DFT results

PBEsol predicts that zircon-type lutetium orthophosphate (remark: without LO-TO splitting) has a top optical phonon of 1041 cm-1. Experimentally, LuPO4 (I41/amd) has a highest zone-centre phonon of 1069 cm⁻¹ (single crystal, polarized micro-Raman at room temperature).

r2SCAN+D3(BJ) predicts that GeSiC2 in P-6m2 (-3% axial strain in the [1-100] direction) has a volume of 15 Å³/atom.

BKS (force field) predicts that stishovite (silicon dioxide) in P42/mnm (-1% axial strain in the [100] direction) has an energy relative to the unstrained cell of 1.239 meV/atom and a uniaxial stress, positive in tension of -5.218 GPa.

PBEsol+D3 gives zinc-blende ZnS ((001)-plane biaxial strain: +1%) an energy relative to the unstrained cell of 1.080 meV/atom and a mean in-plane stress, positive in tension of 0.810 GPa.

PBEsol gives AuAg2In in P3m1 a lowest optical phonon at the zone centre (negative if imaginary) of 46.62 cm⁻¹, a resistivity from phonons at 300 K (in the basal plane) of 6.728 μΩ cm, a resistivity from phonons at 300 K (along c) of 5.523 μΩ cm, an electron-phonon coupling constant λ of 0.250 and an electrons' mean free path at 300 K of 21.40 nm.

PBEsol gives Al4AsP3 in P-43m a volume of 21 Å³/atom.

PBE gives MoV2 in Fd-3m a density of states within about 0.2 eV of the Fermi level of 0.631 states/eV per atom.

PBE0@PBE predicts that cristobalite-type boron phosphate (3 GPa) has a calculated band gap of 10.4 eV.

MS2 predicts that MgHgS2 in P-4m2 (uniaxial strain ∥ [001]: -3%, transverse dimensions constant) has a mean electron mass of 0.19 m_e.

PBEsol predicts that molybdenum diboride (MoB2) in P63/mmc has a density of states within about 0.2 eV of the Fermi level of 0.210 states/eV per atom, a shear modulus (Hill average) of 229.2 GPa, a Young's modulus (Hill average) of 547.7 GPa, an elastic constant C11 of 525.6 GPa, an elastic constant C12 of 198.9 GPa and an elastic constant C13 of 96.82 GPa. In the lab, MoB2 (phase not stated) shows a Young's modulus of 569 GPa.

PBEsol predicts that B2 VRu in Pm-3m has a volume of 13 Å³/atom. Experimentally, VRu (Pm-3m) has a volume of 13.37 Å³/atom (diffraction).

PBEsol predicts that HfNbC2 in P4/mmm (at the lattice parameters of TaNbC2) has a resistivity from phonons at 300 K (in the basal plane) of 16.05 μΩ cm, a resistivity from phonons at 300 K (along c) of 11.50 μΩ cm, an electron-phonon coupling constant λ of 0.526 and an electrons' mean free path at 300 K of 7.448 nm.

PBEsol predicts that NbMo in P4/nmm ((4,4) superlattice) has a density of states within about 0.4 eV of the Fermi level of 0.699 states/eV per atom.

PBEsol gives HgTe in F-43m (at 2 GPa) (remark: without LO-TO splitting) a top optical phonon of 121 cm-1. Experimentally, HgTe (zinc blende, F-43m) has a highest zone-centre phonon of 116 cm⁻¹ (film, 1.5 K, resonant Raman scattering).

PET-MAD-S 1.6 (machine-learned potential) gives TiWAl2 in P4/mmm a volume of 16 Å³/atom.

PBEsol gives fluorite-type strontium chloride in Fm-3m (-1.5% axial strain in the [111] direction) (remark: without LO-TO splitting) a top optical phonon of 184 cm-1.

SevenNet-0 (machine-learned potential) gives HfZrCN in P4/mmm a bulk modulus of 252 GPa.

LDA gives Pt5InP in P4/mmm a density of states within about 0.2 eV of the Fermi level of 0.176 states/eV per atom.

r2SCAN gives TiWAlC in P63mc a lowest optical phonon at the zone centre (negative if imaginary) of 71.60 cm⁻¹, a resistivity from phonons at 300 K (in the basal plane) of 19.43 μΩ cm, a resistivity from phonons at 300 K (along c) of 90.34 μΩ cm, an electron-phonon coupling constant λ of 0.423 and an electrons' mean free path at 300 K of 6.410 nm.

PET-OMAD-S (machine-learned potential) gives TaGe in P63/mmc a volume of 21 Å³/atom.

LDA predicts that calcium nitride chloride (Ca2NCl) in R-3m has a calculated smallest direct gap of 2.186 eV.

PBEsol gives Ti in P6/mmm a bulk modulus of 120 GPa. When it is measured, the bulk modulus is 111 GPa (polycrystal, resonant ultrasound).

PBEsol predicts that half-Heusler TiPtGe in F-43m (3 GPa) has a shear modulus (Hill average) of 65.83 GPa, a Young's modulus (Hill average) of 176.2 GPa, an elastic constant C11 of 239.3 GPa, an elastic constant C12 of 153.1 GPa and an elastic constant C44 of 87.45 GPa.

PBEsol gives Li2Zn2AsP in P-4m2 ((1,1) superlattice) an elastic Debye temperature of 439.5 K.

PET-OMAD-S (machine-learned potential) gives K3AgCl4 in Pm-3m an energy of formation of -1.5 eV/atom.

PW91 gives WC-type molybdenum phosphide (-0.8% axial strain in the [0001] direction) a density of states within about 0.2 eV of the Fermi level of 0.416 states/eV per atom, a mean Fermi velocity of 5.880 10⁵ m/s, an energy relative to the unstrained cell of 1.146 meV/atom and a uniaxial stress, positive in tension of -2.926 GPa.

rSCAN predicts that aluminum nitride (AlN) (-2.25% axial strain in the [11-20] direction) has a calculated band gap of 5.1 eV. Experimentally, unstrained AlN (hexagonal, P63mc) has a band gap of 6.0 eV.

PET-MAD-S 1.6 (machine-learned potential) predicts that SnSi3 in P3m1 (-1% biaxial strain in the (0001) plane) has a volume of 23 Å³/atom.

SCAN predicts that NbC in P63/mmc has a density of states within about 0.2 eV of the Fermi level of 0.445 states/eV per atom.

PBEsol gives Ga2AlN3 in Imm2 a volume of 11 Å³/atom.

optB88-vdW predicts that GaBP2 in P-4m2 (under biaxial strain of -1.5% in the (001) plane, other dimensions fixed) has a calculated smallest direct gap of 0.847 eV.

PBEsol predicts that zinc-blende SnGe ((001)-plane biaxial strain: +0.8%) has a longitudinal speed of sound in a polycrystal of 4.069 km/s, a transverse speed of sound in a polycrystal of 2.343 km/s and an elastic Debye temperature of 252.9 K.